Simulation summary

When orthorhombic FeS2 ((001)-plane biaxial strain: +2%, cell clamped out of plane) is calculated with DFT-PBE (remark: doubtful), the reciprocal of the direction-averaged inverse hole effective mass is 1.193 m_e.
When CoZnTe2 (space group P-3m1, no. 164) (under uniaxial strain of -0.75% in the [11-20] direction) is calculated with RPBE, the density of electronic states g(E) within roughly 0.2 eV on either side of the Fermi level is 0.744 states/eV per atom, the mean Fermi velocity ⟨v_F⟩ is 4.005 10⁵ m/s, the energy relative to the unstrained structure is 0.321 meV per atom and the σ_uniaxial (tensile > 0) is -0.602 GPa.
We ran HSE06@PBE on AgO (space group P21/c) (+1.6% biaxial strain in the (001) plane, other dimensions held) (remark: doubtful: the step to a band edge, which was taken from another method's bands, may not hold here) and found that its computed E_gap is 0.64 eV. Measurements on unstrained AgO (P21/c) find a band gap of 1.0 eV (lower end of a quoted experimental range).
When C15 NaPt2 (space group Fd-3m, no. 227) is calculated with revPBE (remark: doubtful), the density of electronic states g(E) within roughly 0.2 eV on either side of the Fermi level is 0.415 states/eV per atom.
We ran GFN1-xTB (tight binding) on LiTi3S6 (space group P-3m1) (remark: doubtful: it relaxed to a cell whose proportions differ from the given one's by over 8%) and found that its mean atomic volume is 16.0 Å^3/atom.
When BaTe2 (space group I4/mcm, no. 140) ((001)-plane biaxial strain: +2%, cell clamped out of plane) is calculated with DFT-PBEsol, the reciprocal of the direction-averaged inverse hole effective mass is 0.386 m_e, the energy relative to the unstrained structure is 7.130 meV per atom and the average in-plane stress (tensile positive) is 1.505 GPa.
We ran PET-MAD-S 1.6 (machine-learned potential) on InGaAlN3 (space group Cm, no. 8) and found that its Hill-averaged shear modulus G_H is 96.07 GPa and its Young's modulus (Voigt–Reuss–Hill average) is 244.3 GPa.
When GdLaRu4Si4 (space group Cmmm) is calculated with DFT-PBE, the density of electronic states g(E) within roughly 0.2 eV on either side of the Fermi level is 0.522 states/eV per atom, the near-E_F spin polarization is -4.05 % and the max. atomic spin moment m_s is 6.965 Bohr magnetons.
We ran TPSS on LuPb2 (space group I4/mmm, no. 139) and found that its density of electronic states g(E) within roughly 0.2 eV on either side of the Fermi level is 0.866 states/eV per atom.
We ran MACE-MPA-0 (machine-learned potential) on In2AlGaN2As2 (space group Fmm2) (remark: doubtful: it relaxed to a cell whose proportions differ from the given one's by over 8%) and found that its mean atomic volume is 18.6 Å^3/atom.
When a two-dimensional crystal of ZrTaSe4 (biaxially strained in plane by +0.8%) is calculated with DFT (LDA), the density of electronic states g(E) within roughly 0.2 eV on either side of the Fermi level is 0.372 states/eV per atom, the energy relative to the unstrained structure is 1.464 meV per atom and the mean normal membrane stress (tension positive) is 0.768 N/m.
We ran DFT-PBE on NaMnAs (space group P4/nmm) (+6.75% shear strain between [110] and [001]) and found that its max. atomic spin moment m_s is 3.427 Bohr magnetons, its energy relative to the unstrained structure is 6.547 meV per atom and its shear stress component is 1.560 GPa. When unstrained NaMnAs (PbFCl type, P4/nmm) is measured, the ordered moment is 4.01 μB (for Mn, extrapolated to 0 K).
We ran rev-vdW-DF2 on WReS2Te2 (space group P-6m2) and found that its density of electronic states g(E) within roughly 0.2 eV on either side of the Fermi level is 0.386 states/eV per atom.
When Fe6Co5Pd (space group Pmmm, no. 47) is calculated with SevenNet-l3i5 (machine-learned potential), the wavenumber of the lowest-lying optical phonon at the Brillouin zone centre (negative if imaginary) is 36.72 1/cm.
When FeB (space group I41/amd) (on the lattice of MoB) is calculated with revTPSS, the magnetic moment is 1.15 μ_B/atom. As measured, unstrained FeB (Pnma) has a saturation moment per atom of 0.56 μB (extrapolated to 0 K).
We ran MACE-MPA-0 (machine-learned potential) on D022 MoAl3 (remark: without LO-TO splitting) and found that its maximum zone-center phonon frequency (no LO-TO splitting) is 325 1/cm.
We ran DFT-PBEsol on WC-type MoP and found that its mean atomic volume is 14.2 Å^3/atom. In experiments on MoP (P-6m2), the volume is 14.35 Å³/atom (diffraction).
When B2 YRh is calculated with DFT-PBE, the incompressibility is 109 GPa.
When IrNiCu2 (space group Cm, no. 8) is calculated with DFT-PBEsol, the mean atomic volume is 11.9 Å^3/atom.
When KH2PO3Te (space group Cm, no. 8) is calculated with DFT-r2SCAN (remark: doubtful), the reciprocal of the direction-averaged inverse hole effective mass is 1.659 m_e.
We ran PET-OMat-S (machine-learned potential) on δ-WN (space group P-6m2) and found that its elastic tensor component C44 is 87.30 GPa, its ν_VRH is 0.337, its speed of sound (longitudinal, polycrystalline) is 5.922 km/s, its transverse sound velocity v_t of the polycrystalline aggregate is 2.938 km/s and its Debye temperature (elastic) is 450.2 K.
When HfCl4 (space group P2/c, no. 13) is calculated with HSE06@PBE, the computed lowest direct band-gap energy E_dir is 5.413 eV.
We ran DFT-PBEsol on InAuO (space group P4/mmm, no. 123) and found that its wavenumber of the lowest-lying optical phonon at the Brillouin zone centre (negative if imaginary) is -49.07 1/cm.
When a two-dimensional crystal of BiCl3 (biaxially strained in plane by +1.2%) is calculated with DFT-PBEsol, the computed E_gap is 3.31 eV.